First-principles data

At the GGA-PBE level, Zn2SSe (space group No. 160) shows a total-energy difference E − E_P63mc of -1.73 meV/atom.
According to rVV10, Ni11Ge2Te4 (space group No. 99) (pressure: 4 GPa) has a DOS within ~0.4 eV of E_F of 0.692 states/eV per atom.
At the PBE+D3(BJ) level, indium niobium sulfide (InNbS4) (space group No. 82) shows a hole eff. mass (directional harmonic avg.) of 0.986 mₑ.
At the r²SCAN level, zirconium tin nitride (Zr3Sn3N8) (space group No. 146) (remark: doubtful) shows a hole eff. mass (directional harmonic avg.) of 3.051 mₑ.
At the GGA-PBEsol level, tantalum niobium phosphide (TaNb3P4) (space group No. 5) ((001) in-plane biaxial strain of -3%) shows an E(ε) − E(0) of 44.59 meV/atom and a mean biaxial stress (tension positive) of -16.33 GPa.
At the SevenNet-0 (machine-learned potential) level, zinc hafnium tin oxide (Zn2HfSnO6) (space group No. 146) ((11-20) in-plane biaxial strain of -2.4%) shows a V/N of 11.5 Å³ per atom.
According to GGA-PBEsol, strontium scandium tin silicide (SrScSn2Si2) (space group No. 38) ((001) in-plane biaxial strain of -0.5%) has a V/N of 22.6 Å³ per atom.
According to optB88-vdW, barium strontium tin oxide (BaSr2Sn3O9) (space group No. 123) has a heat of formation of -2.52 eV/atom.
According to HSE, chromium aluminum niobium telluride (Cr2AlNbTe6) (space group No. 146) has a total magnetic moment per atom of 0.39 μB per atom.
According to HSE, t-HfO2 has a computed electronic band gap of 6.34 eV. Experiment gives HfO2 (phase not stated) a band gap of 5.8 eV.
At the DFT-LDA level, TlInAsBr (space group Fmmm) shows a heat of formation of -0.36 eV/atom.
According to r²SCAN, Co (space group Fm-3m) has a DOS within ~0.2 eV of E_F of 0.667 states/eV per atom, an average electron speed at the Fermi level of 5.389 10⁵ m/s, a spin polarization near E_F of -61.18 % and a max. atomic spin moment m_s of 1.957 μB. Experimentally, Co (cubic close-packed (fcc), nanocrystalline, Fm-3m) has an ordered moment of 1.8 μB (film, 21.6 nm, for Co, 300 K, SQUID magnetometry).
At the DFT-LDA level, indium gallium nitride (In5GaN6) (space group No. 157) (+3% uniaxial deformation along [1-100]) shows a length of lattice vector a of 6.090 Å, a lattice constant c of 5.538 Å, a theoretical density of 6.944 g/cm^3, a nearest-neighbor distance averaged over all atoms of 2.057 Å, a min. In–1NN distance of 2.126 Å and a d_max from In to its first coordination shell of 2.183 Å.
According to HSE, RbSn2AsBr2 (space group P-6m2) (+0.75% shear strain between [1-100] and [11-20]) (remark: doubtful: the step to a band edge, which was taken from another method's bands, may not hold here) has a computed electronic band gap of 0.00 eV.
According to r²SCAN, scandium indium nitride (Sc4InN5) (space group No. 71) (+1.2% uniaxial deformation along [001]) has a length of lattice vector a of 3.215 Å, a unit-cell parameter b of 4.527 Å, a lattice constant c of 16.22 Å, a theoretical density of 5.131 g/cm^3, a nearest-neighbor distance averaged over all atoms of 2.249 Å and a min. N–1NN distance of 2.229 Å.
At the PET-OMat-S (machine-learned potential) level, Sn2Si2CGe3 (space group No. 160) (pressure: 2 GPa) shows a V/N of 21.9 Å³ per atom.
At the PET-OMat-S (machine-learned potential) level, HfFe6Ga6 (space group Immm) shows a V/N of 13.8 Å³ per atom.
According to GGA-PBEsol, Cd2SeTe (space group No. 187) (pressure: 3 GPa) has a V/N of 23.8 Å³ per atom.
At the GGA-PBEsol level, yttrium hydride (YH3) (space group No. 225) ((001) in-plane biaxial strain of -2.4%) shows a theoretical density of 4.625 g/cm^3, a nearest-neighbor distance averaged over all atoms of 2.207 Å, a min. H–1NN distance of 2.207 Å, a d_max from H to its first coordination shell of 2.207 Å and a strain component in the direction normal to (001) of 4.425 %. Experiment gives unstrained YH3 (hexagonal close-packed) a density of 3.946 g/cm³ (X-ray density).
According to EAM (force field), auricupride (AuCu3) (+3% axial strain along [001] at fixed cross-section) has an E(ε) − E(0) of 8.506 meV/atom and a uniaxial stress (+ tensile, − compressive) of 6.752 GPa.
At the r²SCAN level, yttrium lutetium oxide (YLuO3) (space group No. 156) (+2.4% uniaxial deformation along [0001]) shows a V/N of 13.3 Å³ per atom.
According to GGA-PBEsol, Cd6Se5Te (space group No. 156) has a B_0 of 49 GPa.
At the GGA-PBEsol level, cobalt copper rhodium oxide (CoCuRh4O8) (space group No. 216) (-0.75% uniaxial deformation along [001]) shows a computed electronic band gap of 0.00 eV.
At the r²SCAN level, vanadium platinum silicide (VPtSi) (space group No. 216) (at the lattice parameters of VNiSi) shows a DOS within ~0.2 eV of E_F of 0.505 states/eV per atom, an average electron speed at the Fermi level of 2.243 10⁵ m/s, a spin polarization near E_F of 97.62 % and a max. atomic spin moment m_s of 1.039 μB.
According to GGA-PBEsol, strontium iron hafnium oxide (SrFe2HfO6) (space group No. 155) has a theoretical density of 7.434 g/cm^3, a nearest-neighbor distance averaged over all atoms of 1.984 Å, a length of lattice vector a of 5.365 Å, a lattice constant c of 12.74 Å and a ⟨d⟩ from the Fe site to its 6 NNs of 1.946 Å.
At the PBE+U level, Ba6IrMn5O18 (space group P3m1) shows a V/N of 13.5 Å³ per atom.
At the r²SCAN level, Pt3PdGe2Si2 (space group No. 6) shows a heat of formation of -0.56 eV/atom.
At the GGA-PBE level, YCd4SbO4 (space group No. 123) (pressure: 7.5 GPa) shows a ΔV/V of -7.957 %.
According to rigid-ion Morse (force field), barium strontium titanium oxide (BaSrTi2O6) (space group No. 6) ((001) in-plane biaxial strain of +2.4%) (remark: doubtful) has a V/N of 12.7 Å³ per atom.
According to RPBE, CsGaSeTe (space group No. 69) has a hole eff. mass (directional harmonic avg.) of 0.568 mₑ.
According to GGA-PBEsol, Zn2SnGeN4 (space group Pc) (-2% uniaxial strain along [100]) has a length of lattice vector a of 5.228 Å, a unit-cell parameter b of 6.617 Å, a lattice constant c of 5.655 Å, a theoretical density of 6.419 g/cm^3, a nearest-neighbor distance averaged over all atoms of 1.939 Å and a min. Ge–1NN distance of 1.851 Å.
According to HSE, rubidium potassium titanium chloride (RbKTiCl6) (space group No. 216) (+1% uniaxial deformation along [001]) has a computed minimum direct band gap of 3.454 eV.